{"formula": "dehydroxylated pyrophyllite (Al₂Si₄O₁₁)", "sg": "P-1, #2", "case": "2D sheet, thickness of 2 layers", "xc": "r2SCAN+D3(BJ)", "EA [eV]": 2.22}
{"formula": "Mg₂Pd₂In₃", "sg": "C2/m, #12", "case": "(100) facet, 4.6 Å thick", "xc": "HSE06", "computed band gap [eV]": 0.00}
{"formula": "B-Ta2O5", "sg": "C2/c", "xc": "PBEsol", "E_f [eV atom⁻¹]": -2.86, "experiment": "Ta2O5 (phase not stated): formation enthalpy -2100 kJ/mol (298 K)"}
{"formula": "hexagonal titanium diboride", "xc": "SevenNet-0 (machine-learned potential)", "volume [A^3/atom]": 8.6, "experiment": "volume 8.55 Å³/atom (diffraction)"}
{"formula": "IrCoCuAl", "sg": "F-43m, #216", "case": "(110) facet, 4.1 Å thick", "xc": "optPBE-vdW", "D(E) averaged from about 0.2 eV below to about 0.2 eV above E_F [states/eV per atom]": 1.306, "spin polarization near the Fermi level [%]": -64.49, "maximum local spin moment [Bohr magnetons]": 1.606}
{"formula": "MoCuAl4", "sg": "P4/mmm", "case": "(101) surface, 13.5 Å film", "xc": "r2SCAN+SOC", "remark": "doubtful: the cells may differ in a second way, such as a distortion that only some of them made, so their differences needn't come from the stated change", "D(E) averaged from about 0.2 eV below to about 0.2 eV above E_F [states/eV per atom]": 0.505}
{"formula": "GeSi6C", "sg": "Amm2", "case": "Sn substituting for Si (next to 1 C), 1 in 24", "xc": "PBEsol", "energy of substitution [eV]": 0.76}
{"formula": "PtAl2", "case": "(311) film, about 7 Å thick", "xc": "WC", "work function [eV]": 4.33}